DFT results

| Formula | Symmetry | System | Functional | Result | lab value |
|---|---|---|---|---|---|
| TlGa2ClF6 | Cm | - | HSE06 | calculated band gap Eg 4.88 eV | - |
| RbK2Au3As2 | R-3m | - | HSE06 | calculated smallest valence-to-conduction band separation at the same k-point 1.44 eV | - |
| RbZnAl2P3 | P42/mmc | - | r2SCAN | magnetic moment per atom 0.00 μ_B/atom | - |
| α-Cs3Sb2Cl9 | P-3m1 | - | HSE06 | calculated smallest valence-to-conduction band separation at the same k-point 3.00 eV | Cs3Sb2Cl9 (orthorhombic beta phase, Pnma): optical gap 2.86 eV (UV-vis absorption) |
| LiSrZr2F11 | Cm | - | r2SCAN | ΔHf -3.96 eV atom⁻¹ | - |
| AgCo3CrSe5 | R3m | - | r2SCAN | cell volume per atom 21.3 A^3/atom | - |
| CoRuSb3As | C2/m | - | r2SCAN | ρ_calc 8.47 g/cm³; energy above the convex hull of competing phases 47 meV per atom; cohesive energy per atom 3.79 eV atom⁻¹ | - |
| NpCuPO | P4/nmm | - | PBE | max. atomic moment 2.78 μB; magnetic polarization J 0.62 T; spin polarization ratio at the Fermi energy (absolute value) 93 %; ferromagnetic stabilization energy relative to the lowest competing magnetic order 36 meV per magnetic atom | - |
| SrNi5Si3 | Cmcm | - | r2SCAN | calculated band gap Eg 0.00 eV | - |
| Sr3Cu2AuAs3 | Cmcm | - | HSE06 | calculated band gap Eg 0.46 eV | - |
| KNa2Au3Se3 | P2_1/m | - | r2SCAN+rVV10 | calculated band gap Eg 2.18 eV | - |
| Sr2FeHfO6 | I-4c2 | - | r2SCAN+U | calculated band gap Eg 0.57 eV | - |
| tetragonal YO(OH) | - | - | PBE | ΔHf -2.64 eV atom⁻¹ | - |
| rhombohedral perovskite KNbO3 | - | - | r2SCAN | calculated smallest valence-to-conduction band separation at the same k-point 3.63 eV | - |
| tetragonal Rb2KScF6 | - | - | PBE | cell volume per atom 19.1 A^3/atom | volume 18.27 Å³/atom (240 K, diffraction) |
| Co6H | C2/m | - | r2SCAN | cell volume per atom 9.6 A^3/atom | - |
| NaPbBiTe3 | Cm | - | r2SCAN+rVV10 | energy above the convex hull of competing phases 18 meV per atom | - |
| MnI2 | P-3m1 | - | r2SCAN+U+rVV10 | cell volume per atom 33.9 A^3/atom | - |
| ZrTi2Co4Sn | I4/mmm | - | r2SCAN | max. atomic moment 1.36 μB; magnetic polarization J 0.40 T; spin polarization ratio at the Fermi energy (absolute value) 100 %; ferromagnetic stabilization energy relative to the lowest competing magnetic order 13 meV per magnetic atom | - |
| NaAlF4 | Cmcm | - | DD-r2SCANH | calculated band gap Eg 13.73 eV | - |
| BaSrRe2O6 | P4/mmm | - | r2SCAN | magnetic moment per atom 0.00 μ_B/atom | - |
| Na2CaH4 | Cmmm | gap: G0W0, wavelength: 589, thickness: 500 | r2SCAN with independent particles and G0W0's gap, at long wavelengths | long-wavelength refractive index (IPA) 1.62; independent-particle birefringence Δn in the long-wavelength limit 0.038 | - |
| La5Ni2Sn | I4/mcm | - | PBEsol | ΔHf -0.38 eV atom⁻¹ | - |
| LiCoO2 | C2 | - | r2SCAN | ΔHf -1.66 eV atom⁻¹ | LiCoO2 (R-3m): formation enthalpy -679.6 kJ/mol (powder, 300 K) |